According to LAK, MoMn (Cmmm) (remark: doubtful: it includes the strain energy of another functional's geometry) has a formation energy of 0.40 eV per atom.
According to GFN1-xTB (tight binding), titanium dioxide (Pnma) (remark: doubtful: it relaxed to a cell whose proportions differ from the given one's by over 8%) has a volume of 14.8 Å³ per atom. As measured, TiO2 (P42/mnm) has a volume of 10.40 Å³/atom (diffraction).
At the DFT-r2SCAN level, NaBaZrBiO$_6$ (P4/nmm) (-1% strain applied along the [110] axis) shows a mean transverse strain of 0.194 %.
According to DFT-PBEsol, zinc blende ZnTe (biaxial ε$_∥$ = +2.25%, (001) plane) (remark: doubtful) has a mean electronic relative permittivity of 9.193 and a long-wavelength refractive index (mean over directions) of 3.032. Experimentally, unstrained ZnTe (F-43m) has an electronic permittivity of 7.3 (optical dielectric constant). Experimentally, unstrained ZnTe (cubic, point group -43m, F-43m) has a refractive index of 2.93 (single crystal, at 690 nm).
According to DFT-PBE, Sn$_5$S$_2$SeTe$_2$ (I4mm) (at 4.5 gigapascals) has a lattice constant a of 4.225 Å, a lattice constant c of 30.07 Å, a density of 6.136 g/cm³, a mean distance to the nearest neighbour of 2.826 Å, a shortest distance from Te to its first shell of neighbours of 2.969 Å and a longest distance from Te to its first shell of neighbours of 3.200 Å.
At the DFT-PBE level, RuCo$_2$NiSi$_8$ (R3m) (biaxial ε$_∥$ = +2%, (10$\bar{1}$0) plane) shows a lattice constant c of 39.44 Å, a density of 5.053 g/cm³, a mean distance to the nearest neighbour of 2.329 Å, a shortest distance from Si to its first shell of neighbours of 2.278 Å, a longest distance from Si to its first shell of neighbours of 2.834 Å and a strain normal to the (10-10) plane of -1.984 %.
According to PBE+D3(BJ), niobium disulfide (P6$_3$/mmc) has a density of 4.805 g/cm³, a mean distance to the nearest neighbour of 2.464 Å, a lattice constant a of 3.300 Å, a lattice constant c of 11.51 Å and a mean distance from the S site to its 3 nearest neighbours of 2.464 Å. Experiment gives it a density of 4.41 g/cm³ (hexagonal) and a = 3.33, c = 11.95 Å (X-ray diffraction).
At the PET-OMat-S (machine-learned potential) level, Pt$_4$GeSi$_3$ (Pm) (+2.4% strain applied along the [100] axis) shows a volume of 15.8 Å³ per atom.
According to PW91, antifluorite magnesium plumbide (-1.5% strain applied along the [001] axis) has a lowest optical phonon at the zone centre (negative if imaginary) of 167.2 cm⁻¹.
At the DFT-PBEsol level, BaPbZr$_2$O$_6$ (Pmm2) shows a lowest optical phonon at the zone centre (negative if imaginary) of 43.35 cm⁻¹.
At the PET-OMAD-S (machine-learned potential) level, InGa$_3$Sb$_3$As (P3m1) shows a bulk modulus of 48 GPa.
At the PBE+D3(BJ) level, AlB3N4 (Imm2) (at 6 GPa) shows a volume of 9.1 Å³ per atom.
At the vdW-DF-cx level, LiRhIn$_2$ (Fm$\bar{3}$m) shows a volume of 17.1 Å³ per atom.
At the DFT-r2SCAN level, cinnabar-type mercury selenide (remark: doubtful) shows an electron effective mass of 0.61 electron masses. When HgSe (F-43m) is measured, the electron mass is 0.03 m_e (density-of-states).
At the DFT-r2SCAN level, HfFe$_2$ (Fd$\bar{3}$m) (↑↓↑↓ spin stacking of (001) planes) shows a magnetic moment of 0.00 μB per atom. When HfFe2 (Fd-3m) is measured, the saturation moment per atom is 1.12 μB (4.2 K, saturation magnetization).
According to MS2, Li3AlH6 (R-3) (+1% uniaxial strain along [0001]) has a computed smallest direct gap of 4.399 eV.
According to DFT-PBEsol, MoCo$_2$ (Fd$\bar{3}$m) (lattice fixed to that of NbCo$_2$) has a magnetic moment of 0.57 μB per atom.
At the PET-OMat-S (machine-learned potential) level, L10 iron palladium (at 5 gigapascals) shows a volume of 12.7 Å³ per atom.
According to HSE06@PBE, Li6SbBi (R-3m) (+0.5% biaxial strain in the (0001) plane) has a computed smallest direct gap of 1.672 eV.
At the DFT-PBEsol level, Mg$_3$Zn$_3$In$_4$N$_8$ (C2) shows a volume of 13.6 Å³ per atom.
According to HSE06@PBE, potassium trisulfide (Cmc2$_1$) (biaxial ε$_∥$ = -3%, (001) plane) has a computed band gap of 2.22 eV.
According to PBE+D3, Ga$_4$Se$_3$S (P3m1) has a computed band gap of 0.81 eV.
According to MACE-MPA-0 (machine-learned potential), VHfZrNbO8 (I-4, no. 82) (at 3 GPa) has a volume of 11.0 Å³ per atom.
According to PET-OMat-S (machine-learned potential), Co9S8 (Fm-3m) has a volume of 14.0 Å³ per atom. When Co9S8 (Fm-3m) is measured, the volume is 14.39 Å³/atom (diffraction).